DFT results

1. Ho2MgSi2 (#127): the Hubbard-I limit (on PBEsol, with multiplets scaled to measurement) valence of the f ion in the Hubbard-I limit 3, energy to transfer an electron from the valence band to the f shell (Hubbard-I) 2.8 eV
2. RbSmTe2 (#166): the Hubbard-I limit (on PBEsol, with multiplets scaled to measurement) valence of the f ion in the Hubbard-I limit 3, energy to transfer an electron from the valence band to the f shell (Hubbard-I) 1.6 eV
3. Nd2Ti3O9 (C2/m): the Hubbard-I limit (on PBEsol, with multiplets scaled to measurement) valence of the f ion in the Hubbard-I limit 3, energy to transfer an electron from the valence band to the f shell (Hubbard-I) 5.1 eV